First-principles data

We ran AM05 on a nanosheet of indium monosulfide (uniaxial strain εxx = +2.4%, x ∥ shortest lattice vector) and found that its E_strain is 1.930 meV per atom and its in-plane uniaxial stress (+ tensile, − compressive) is 1.276 N/m.
We ran PET-MAD-S 1.6 (machine-learned potential) on ordered Zr0.5Ti0.5Nb2Si6 (P2, monoclinic) and found that its isotropic shear modulus μ (Hill approximation) is 129.9 GPa, its VRH-averaged elastic modulus E is 302.9 GPa, its Poisson's ratio (Voigt–Reuss–Hill average) is 0.166, its isotropic aggregate VP is 7.805 km/s, its polycrystalline transverse sound velocity is 4.941 km/s and its Debye temperature derived from elastic moduli is 660.6 K.
We ran PBEsol on ordered PbS0.25Se0.5Te0.25 (Pmm2, orthorhombic) (P = 4.5 GPa) and found that its maximum distance from Pb to its first-shell neighbors is 3.141 Å and its volumetric strain is -7.553 %.
When a nanosheet of tin monoxide (+6% in-plane biaxial strain) is calculated with SevenNet-0 (machine-learned potential), the E_strain is 51.18 meV per atom and the average in-plane stress (tensile positive) is 3.207 N/m.
We ran PBE on Ba3Zr2S7 (I4/mmm, tetragonal) (-1.6% (001) biaxial strain) and found that its cell length a is 4.944 Å, its cell parameter along the c axis is 25.97 Å, its theoretical density is 4.284 g/cc, its mean nearest-neighbour distance is 2.688 Å, its shortest Zr nearest-neighbour distance is 2.474 Å and its maximum distance from Zr to its first-shell neighbors is 2.608 Å. Measurements on unstrained Ba3Zr2S7 (I4/mmm) find a = 4.998, c = 25.502 Å (295 K, diffraction).
When Li6CoCl8 (Fm-3m, cubic) (-0.8% (111) biaxial strain) is calculated with SevenNet-0 (machine-learned potential), the atomic volume is 18 Å^3/atom. In experiments on unstrained Li6CoCl8 (Fm-3m), the volume is 17.99 Å³/atom (diffraction).
When SnSi5C6 (Cm, monoclinic) is calculated with GFN1-xTB (tight binding), the atomic volume is 12 Å^3/atom.
We ran HSE06 on a sheet of HfSSe and found that its electron affinity χ is 4.8 eV.
We ran LDA on Sn4GeSi7 (Cm, monoclinic) (uniaxially strained by +2% along [010], zero transverse strain) and found that its theoretical VBM–CBM gap is 0.0 eV.
When CoZnO2 (P3m1, trigonal) (-1% (0001) biaxial strain) is calculated with rigid-ion Morse (force field) (remark: not the ground state), the E_strain is 1.288 meV per atom and the avg. in-plane stress (+ = tension) is -1.796 GPa.
We ran LAK on CsCl-type iron monoaluminide and found that its average DOS within approximately ±0.2 eV of the Fermi level is 1.223 states/eV per atom, its electron spin polarization in an energy window around EF is -82.78 % and its largest atomic spin magnetic moment is 2.688 Bohr magnetons. Experimentally, it has an ordered moment of 0 μB (for Fe).
When ordered Si0.5Ge2.5N4 (Pm, monoclinic) ((001)-plane biaxial strain: +3%, cell clamped out of plane) is calculated with PET-OMat-S (machine-learned potential), the E_strain is 27.90 meV per atom and the avg. in-plane stress (+ = tension) is 11.39 GPa.
When Si2CGe (P3m1, trigonal) is calculated with PBEsol, the average DOS within approximately ±0.2 eV of the Fermi level is 0.212 states/eV per atom.
When Ba2BiPbO6 (C2/m) is calculated with PBE, the ΔEf is -1.8 eV per atom.
When cubic perovskite rubidium calcium bromide is calculated with SevenNet-0 (machine-learned potential), the minimum optical phonon frequency ω_min at the Γ point (imaginary modes negative) is 23.47 cm-1.
When Ba2LiGaO4 (P4/mmm) is calculated with HSE06@PBE, the theoretical direct band gap is 3.290 eV.
We ran PBE on PtCoSi2 (P2_1, monoclinic) and found that its atomic volume is 13 Å^3/atom.
When NbFeCoSi (F-43m, cubic) (ε_[110] = -3%, uniaxial) is calculated with PBE, the magnetic moment is 0.5 Bohr magnetons per atom.
We ran r2SCAN on ordered Sn0.25Ge0.75Te (Cm, monoclinic) ((001)-plane biaxial strain: -1.5%, cell clamped out of plane) and found that its mean nearest-neighbour distance is 2.835 Å, its shortest Ge nearest-neighbour distance is 2.806 Å and its maximum distance from Ge to its first-shell neighbors is 3.281 Å.
When ordered Si0.5Ge0.3Sn0.2 (R3m, rhombohedral) is calculated with PBEsol, the average DOS within approximately ±0.2 eV of the Fermi level is 0.059 states/eV per atom.
When HfSiO4 (Cmmm) (-3% biaxial strain in the (001) plane) is calculated with PBE0@PBE, the theoretical direct band gap is 4.678 eV.
When HfTiC2 (C2/m) (+2.4% biaxial strain in the (100) plane) is calculated with PET-OMAD-S (machine-learned potential), the atomic volume is 11 Å^3/atom.
We ran HSE06@PBE on ordered In0.25Ga0.25Al0.5N (P-42m, tetragonal) (ε_[100] = +1%, uniaxial) and found that its theoretical direct band gap is 2.882 eV.
We ran PET-OMat-S (machine-learned potential) on Pt7Ag (Fm-3m, cubic) and found that its atomic volume is 16 Å^3/atom.
When CuScO2 (P63/mmc) (on the lattice of CuGaO2) is calculated with MACE-MPA-0 (machine-learned potential), the isotropic shear modulus μ (Hill approximation) is 42.38 GPa, the VRH-averaged elastic modulus E is 119.4 GPa, the single-crystal elastic constant C11 is 284.1 GPa, the single-crystal elastic constant C12 is 138.3 GPa, the single-crystal elastic constant C13 is 176.4 GPa and the single-crystal elastic constant C33 is 497.2 GPa.
We ran TPSS on Li5TaO5 (C2/m, monoclinic) (ε_[100] = +0.75%, uniaxial) and found that its theoretical VBM–CBM gap is 3.9 eV.
When strontium chromium rhenium oxide (Fm-3m, cubic) (+1% (001) biaxial strain) is calculated with MACE-MPA-0 (machine-learned potential), the E_strain is 1.937 meV per atom and the avg. in-plane stress (+ = tension) is 2.426 GPa.
When A15 vanadium-gallium (strained +1.8% in shear between [001] and [110]) is calculated with PBE, the mean nearest-neighbour distance is 2.464 Å, the shortest V nearest-neighbour distance is 2.394 Å and the maximum distance from V to its first-shell neighbors is 2.987 Å.
When Co3RuGeSi3 (R3) is calculated with MACE-MPA-0 (machine-learned potential), the ΔEf is -0.5 eV per atom.
We ran HSE06@PBE on mercury thiogallate (Ama2, orthorhombic) ((001)-plane biaxial strain: +2.4%, cell clamped out of plane) and found that its theoretical VBM–CBM gap is 1.6 eV. Experiment gives unstrained HgGa2S4 (I-4) a band gap of 2.79 eV (300 K, data interpreted as indirect gap, unpolarized, optical measurements).
We ran MACE-MPA-0 (machine-learned potential) on Pd3AgCu2Sn2 (Pm, monoclinic) (+1.6% (001) biaxial strain) and found that its atomic volume is 17 Å^3/atom.
When ordered InAs0.5Sb0.5 (P3m1, trigonal) (P = 3 GPa) is calculated with PBEsol (remark: without LO-TO splitting), the top zone-centre optical mode is 220 cm-1.